formula	symmetry	method	volume [Å³/atom]	lab value
B₄C	Cm, No. 8	AM05	7.2	-
rutile-type RuO₂	-	r2SCAN0	10.4	volume 10.46 Å³/atom (diffraction)
B1 MnO	-	SCAN	10.7	volume 10.96 Å³/atom (diffraction)
Bi₂CdS₄	C2/m, No. 12	r2SCANh	25.2	-
hexagonal HoMnO₃	P6₃cm, No. 185	B3LYP	12.5	volume 12.43 Å³/atom (diffraction)
V₂CAs MAX phase	-	HSE06	11.5	-
B20 PtAl	P213	BLYP	15.5	-
barite-type BaCrO₄	-	PBE	16.0	volume 15.38 Å³/atom (diffraction)